Computed values

Compound; Symmetry; System; Method; Remark; Result; experimental value
manganese cobalt silver nitride (MnCo2AgN); P4/mmm, #123; -; PET-OMat-S (machine-learned potential); -; "VRH shear modulus G 72.62 GPa; Young's modulus (Voigt–Reuss–Hill average) 188.3 GPa; c11 283.3 GPa; c12 130.0 GPa; c13 88.16 GPa; c33 228.9 GPa"; -
MgHN; Ama2, #40; -; revTPSS; -; formation energy from the elements -0.57 eV atom⁻¹; -
digallium tritelluride (Ga2Te3); Cc, #9; -; DFT (PBEsol); -; formation energy from the elements -0.27 eV atom⁻¹; Ga2Te3 (α, F-43m): formation enthalpy = -239 kJ/mol, or -0.495 eV/atom
Ba2La4SO7; R3m, #160; (0001) in-plane biaxial strain of +4.5%, no out-of-plane cell relaxation; HSE06 hybrid DFT; -; calculated band gap 4.42 eV; -
rhombohedral tungsten disulphide; -; uniaxial [1-100] strain of -2.4%, laterally clamped; DD-RSH-CAM; -; calculated band gap 1.76 eV; unstrained WS2 (3R, R3m): optical gap = 2.07 eV
Au3SbSe4; P-43m, #215; -; r2SCAN meta-GGA; -; calculated band gap 0.00 eV; -
MgSnNi2; Fm-3m; -; DFT (PBEsol); -; cell volume per atom 14.1 Å^3/atom; volume = 14.17 Å³/atom (diffraction)
TeSe2; C2, #5; -; optB88-vdW; -; calculated band gap 0.36 eV; -
Ge2SSe2Te; P3m1, #156; -; BEEF-vdW; doubtful: it relaxed to a cell whose proportions differ from the given one's by over 8%; cell volume per atom 25.8 Å^3/atom; -
Nb-Ir-Cu-Al compound NbIrCuAl; F-43m, #216; at the lattice parameters of NbCoCuAl; r2SCAN meta-GGA; -; "average nearest-neighbor distance 2.584 Å; average of the 8 shortest interatomic distances from the Ir site 2.584 Å"; -
iron distannide (FeSn2); P4/mmm, #123; -; HSE06 hybrid DFT; -; cell volume per atom 21.4 Å^3/atom; FeSn2 (I4/mcm): volume = 18.92 Å³/atom (295 K, diffraction)
In3AlBi4; R3m; on the lattice of In3AlSb4; DFT-LDA; -; DOS within ~0.2 eV of EF 0.059 states/eV per atom; -
rubidium gold iodide (Rb4AuI3); Cmmm, #65; pressure: 4 GPa; HSE06 hybrid DFT; -; calculated lowest direct band-gap energy E_dir 3.991 eV; -
potassium azide (KN3); R-3m, #166; applied [1-100]–[11-20] shear of +6.75%; r2SCAN+D3(BJ)-ATM; without LO-TO splitting; ω_max(Γ) 2151 1/cm; unstrained KN3 (I4/mcm): highest zone-centre phonon = 2002 cm⁻¹ (infrared)
RuPd3Al4; Im-3m; -; LAK; doubtful: it includes the strain energy of another functional's geometry; formation energy from the elements -0.77 eV atom⁻¹; -
tin lead germanide (SnPbGe10); Cm, #8; -; HSE06 hybrid DFT; -; calculated band gap 0.00 eV; -
CaI2; P-62m; -; r2SCAN+D3(BJ)-ATM; -; "orientationally averaged electronic relative permittivity εr,∞ 4.696; polarization-averaged long-wavelength refractive index 2.167; Δn (ne − no) -0.017"; CaI2 (P-3m1): refractive index = 1.8 (at 410 nm)
Ti-Ta-Cr-Mo compound Ti4Ta4CrMo; P-1, #2; -1.2% biaxial strain parallel to (001); r2SCAN meta-GGA; -; "d_max from Ti to its first coordination shell 3.410 Å; lattice strain perpendicular to the (001) planes 1.113 %"; -
iodine bromide (IBr); P2_1/c, #14; -; r2SCAN+D3(BJ); doubtful: it relaxed to a cell whose proportions differ from the given one's by over 8%; cell volume per atom 38.2 Å^3/atom; -
Cd5S4Se; I-4, #82; -; r2SCAN meta-GGA; -; cell volume per atom 26.0 Å^3/atom; -
B2 NiMn; Pm-3m; +1.5% uniaxial strain along [001]; PET-OMat-S (machine-learned potential); -; minimum optical phonon frequency ω_min at the Γ point (imaginary modes negative) 241.4 1/cm; -
L10 iron platinum; -; at the lattice parameters of RuPt; SevenNet-0 (machine-learned potential); without LO-TO splitting; ω_max(Γ) 92 1/cm; -
Cd4Se2STe; Pm, #6; -; DFT (PBEsol); -; formation energy from the elements -0.52 eV atom⁻¹; -
lanthanum ruthenium germanide (LaRuGe); P4/nmm, #129; -; DFT (PBEsol); -; cell volume per atom 21.4 Å^3/atom; -